First-principles data

Compound	Symmetry	Method	Result	observed
Hg4S3Te	I-42m	PBEsol	unit-cell edge length a 6.048 Å; length of lattice vector c 24.12 Å; volumetric mass density 7.724 g/cm³; avg. NN distance r_NN 2.584 Å; distance from tellurium to the closest atom in its first coordination shell 2.757 Å; longest center-to-vertex distance in the Te coordination polyhedron 2.790 Å	-
GaAlO3	Cm	PBE0@PBE	calculated VBM–CBM gap 5.41 eV	GaAlO3 (alloy, R-3c): band gap 6.45 eV (film, XPS energy-loss onset)
Sc2Fe5CoB2	P4/mbm	PBE	net magnetization 0.87 Bohr magnetons per atom	-
HfZrSn2O8	C2/m	WC	conduction-band effective mass 0.32 m_0	-